First-principles data

r²SCAN+D3(BJ)-ATM predicts that SiO2 (space group P21/c) (remark: without LO-TO splitting) has a top zone-centre optical mode of 1217 cm⁻¹. When SiO2 (rutile (stishovite), P42/mnm) is measured, the highest zone-centre phonon is 967 cm⁻¹ (Raman scattering).
hybrid DFT (HSE06) gives monoclinic strontium carbonate (SrCO3) (space group C2/m, monoclinic) a computed min. direct gap of 6.216 eV and a structural energy difference relative to the R3m form of 1.31 meV per atom.
rVV10 predicts that monoclinic NbOClBr2 (space group C2, monoclinic) has a computed min. direct gap of 1.882 eV.
r²SCAN+D3(BJ)+SOC predicts that Ti2RuMoN2 (space group Imm2) has a volume of 11 Å³/atom.
r²SCAN+D3(BJ) gives monoclinic ordered Mo0.5W0.5Au5 (space group C2/m, monoclinic) (remark: doubtful: the cells may be in different spin or electronic states, so their differences needn't come from the stated change) a formation energy referenced to the Cmmm phases of WAu5 and MoAu5 of -9.106 meV per atom.
AM05 predicts that Sr3As2 (space group P-3m1) has a computed band gap E_g of 0.6 eV.
SevenNet-0 (machine-learned potential) gives tetragonal Li2KPS4 (space group I-42m, tetragonal) a Voigt–Reuss–Hill shear modulus of 10.19 GPa, a VRH Young's modulus of 26.46 GPa, a C11 of 39.13 GPa, a C12 of 19.60 GPa, a C13 of 14.85 GPa and a C33 of 26.22 GPa.
MS-PBEl predicts that C40 NbSi2 (space group P6422) has a volume of 15 Å³/atom. Measurements on NbSi2 (P6422) find a volume of 14.60 Å³/atom (diffraction).